{"formula": "orthorhombic AlO4W", "sg": "Immm, no. 71", "expt.": "AlO4W (C2/m): volume = 9.78 Å³/atom (diffraction)", "xc": "r2SCAN", "mean atomic volume [A^3/atom]": 9.9}
{"formula": "trigonal Cl6GeK2", "sg": "P-3m1, no. 164", "xc": "r²SCAN+rVV10", "net spin moment [μB/atom]": 0.00}
{"formula": "rhombohedral NiPtY3", "sg": "R3, no. 146", "xc": "r2SCAN", "mean atomic volume [A^3/atom]": 23.4}
{"formula": "cubic Cs2MgO4Si", "sg": "F-43m, no. 216", "case": "temperature: 300", "xc": "PET-OMAD, anharmonic (SCPH) (on a structure that the potential relaxed and DFT didn't)", "minimum static SCPH frequency in the supercell at 300 K with a machine-learning interatomic potential [1/cm]": -14, "static ω of the softest cell-doubling phonon (T = 300 K, SCPH, ML potential) [1/cm]": -8, "anharmonicity metric σA (MLFF-based SCPH, T = 300 K)": 0.29, "vibrational free energy at 300 K from SCPH with a machine-learned potential [meV per atom]": 9.6, "SCPH stabilisation temperature with a machine-learned force field [K]": 340}
{"formula": "tetragonal H4MgSc", "sg": "P4/mmm, no. 123", "xc": "r2SCAN", "mean atomic volume [A^3/atom]": 8.8}
{"formula": "rhombohedral H3I3OPb", "sg": "R3, no. 146", "xc": "r2SCAN", "theoretical density [g/cm^3]": 4.30, "cohesive energy (E_coh) [eV atom⁻¹]": 2.74}
{"formula": "rhombohedral Li2OsSi", "sg": "R-3m, no. 166", "xc": "r2SCAN", "highest zone-centre vibrational wavenumber excluding the longitudinal-optical (LO) shift [1/cm]": 559, "lowest optical phonon frequency [1/cm]": 91, "RMS phonon frequency [1/cm]": 336}
{"formula": "orthorhombic O4ReTl", "sg": "Cmc21, no. 36", "xc": "r2SCAN", "remark": "without LO-TO splitting", "top zone-centre optical mode [1/cm]": 993}
{"formula": "orthorhombic Co3Sb4Zr3", "sg": "Fdd2, no. 43", "xc": "r2SCAN", "calculated Eg [eV]": 0.00}
{"formula": "monoclinic Be3F10K2Li2", "sg": "P2/c, no. 13", "xc": "r²SCAN+rVV10", "lowest zone-centre optical mode frequency [1/cm]": 37}
{"formula": "tetragonal Ga5Ni", "sg": "I4/mcm, no. 140", "xc": "r2SCAN", "net spin moment [μB/atom]": 0.00}
{"formula": "TiNiP8", "sg": "P-31c", "xc": "r2SCAN", "theoretical density [g/cm^3]": 3.87, "cohesive energy (E_coh) [eV atom⁻¹]": 4.03, "Fermi-level density of states [per eV per atom]": 0.30}
{"formula": "tetragonal BaTe2", "sg": "I4/mcm, no. 140", "xc": "r²SCAN+rVV10", "calculated Eg (direct) [eV]": 1.52}
{"formula": "orthorhombic Ca3P2", "sg": "Pnma, no. 62", "case": "start: r²SCAN", "xc": "GW (G0W0 from r²SCAN)", "calculated Eg [eV]": 1.88}
{"formula": "TlBa2VO6", "sg": "Fm-3m", "xc": "r2SCAN", "mean atomic volume [A^3/atom]": 14.0}
{"formula": "monoclinic O6Sr3W", "sg": "P21/c, no. 14", "xc": "HSE06", "calculated Eg (direct) [eV]": 4.74}
{"formula": "thiogallate-type Al2CdS4", "xc": "a calculation of effective masses (r²SCAN on HSE06's structure, without spin-orbit coupling)", "depth of the highest opposite-spin valence state below the valence band maximum [eV]": 0.00}
{"formula": "SbCOI3", "sg": "P4mm", "xc": "r²SCAN+D4", "theoretical density [g/cm^3]": 3.90, "E_hull (compound itself excluded from the hull) [meV per atom]": 315}
{"formula": "orthorhombic GeLi2Se3", "sg": "Cmc21, no. 36", "xc": "r2SCAN", "remark": "without LO-TO splitting", "top zone-centre optical mode [1/cm]": 348}
{"formula": "monoclinic Br2Cl2Hf", "sg": "P2/c, no. 13", "xc": "HSE06", "calculated Eg [eV]": 4.44}
{"formula": "BPH2", "sg": "P3m1", "xc": "r²SCAN+rVV10", "formation energy per atom [eV atom⁻¹]": -0.26}
{"formula": "rhombohedral AcGaO3", "sg": "R-3c, no. 167", "xc": "r2SCAN", "net spin moment [μB/atom]": 0.00}
{"formula": "Cs2NaIrF6", "sg": "Fm-3m", "xc": "HSE06", "calculated Eg (direct) [eV]": 4.51}
{"formula": "hexagonal Cs2O6S2", "sg": "P63mc, no. 186", "xc": "HSE06", "calculated Eg [eV]": 7.05}
{"formula": "Ga2AlN3", "sg": "Cmc21", "xc": "a calculation of effective masses (r²SCAN on HSE06's structure, without spin-orbit coupling)", "smallest principal effective mass of holes [m_0]": 1.18, "mh* along the heaviest direction [m_0]": 2.03, "VB1–VB2 splitting at the VBM [eV]": 0.02, "minimum vertical separation between the two lowest conduction bands near the CBM (r2SCAN) [eV]": 2.27, "closest approach in energy of the top valence band to the next lower band around the VBM [eV]": 0.00}
{"formula": "cubic AlHfMo2", "sg": "Fm-3m, no. 225", "xc": "r2SCAN", "net spin moment [μB/atom]": 0.00}
{"formula": "rhombohedral CNSc2", "sg": "R-3m, no. 166", "xc": "r2SCAN", "mean atomic volume [A^3/atom]": 12.2}
{"formula": "orthorhombic LiZn3", "sg": "Cmcm, no. 63", "xc": "r2SCAN", "formation energy per atom [eV atom⁻¹]": -0.13}
{"formula": "LuInF6", "sg": "R-3", "xc": "HSE06", "calculated Eg [eV]": 7.93}
{"formula": "PdGe", "sg": "Pnma", "xc": "a learned potential, quasi-harmonic to first order, on a structure that the potential relaxed and DFT didn't", "αL (directional avg., 300 K, ML potential) [×10⁻⁶ K⁻¹]": 11.3, "Grüneisen γ (300 K, ML potential)": 1.95, "αV KT (300 K, ML potential) [MPa/K]": 4.89, "αa(300 K) from a machine-learned interatomic potential [×10⁻⁶ K⁻¹]": 17.9, "αb (300 K, MLIP) [×10⁻⁶ K⁻¹]": -4.6, "αc (300 K, MLIP) [×10⁻⁶ K⁻¹]": 20.5}
{"formula": "bixbyite-type Cr2O3", "expt.": "Cr2O3 (hexagonal, R-3c): density = 5.2 g/cm³", "xc": "r²SCAN+U", "theoretical density [g/cm^3]": 5.03}
{"formula": "orthorhombic MgPt2Sr2", "sg": "Immm, no. 71", "xc": "r2SCAN", "mean atomic volume [A^3/atom]": 24.7}